Calculated properties

| Compound | Space group | Case | Functional | Remark | Result | observed |
|---|---|---|---|---|---|---|
| BeMgO2 | I-42d | - | DFT (LDA) | - | formation energy -2.94 eV/atom | - |
| Ni4AgSe8 | F-43m | +2.4% uniaxial strain along [111], other dimensions held | DFT-PBEsol | - | calculated band-gap energy 0.00 eV | - |
| In2PSn | P6_3/mmc | - | MACE-MPA-0 (machine-learned potential) | - | elastic modulus C44 16.46 GPa; Poisson's ratio from the Hill-averaged bulk and shear moduli 0.355; polycrystalline longitudinal sound velocity 3.271 km/s; v_t (polycrystal) 1.549 km/s; θ_D^el 176.6 K | - |
| NbI5 | P-1 | - | rev-vdW-DF2 | - | V/N 37.8 A^3/atom | volume 37.95 Å³/atom (diffraction) |
| AuCs2CuI6 | I4/mmm | - | DFT-r2SCAN | - | calculated E_g^dir 0.831 eV | - |
| C5CrSi2Ti2 | P3m1 | - | WC | - | magnetization M 0.19 μ_B/atom | - |
| CdHg2MgTe4 | P3m1 | - | DFT-r2SCAN | doubtful: the gap is so narrow that the bands may be inverted | average electron effective mass 0.04 m0 | - |
| Hg6S4SeTe | Cm | - | DFT (LDA) | - | calculated band-gap energy 0.00 eV | - |
| Na2PdSe2 | Cmc2_1 | - | DFT-HSE06 | - | calculated band-gap energy 1.60 eV | - |
| AlAs5B4 | Imm2 | - | GFN1-xTB (tight binding) | doubtful | harmonic average of the effective mass of holes over crystal directions 0.258 m0 | - |
| AlCuMg3PtY3 | P-6 | - | BEEF-vdW | - | V/N 22.4 A^3/atom | - |
| Li2MgS4Si | Aem2 | - | DFT-r2SCAN | doubtful: the gap is so narrow that the bands may be inverted | average electron effective mass 0.46 m0 | - |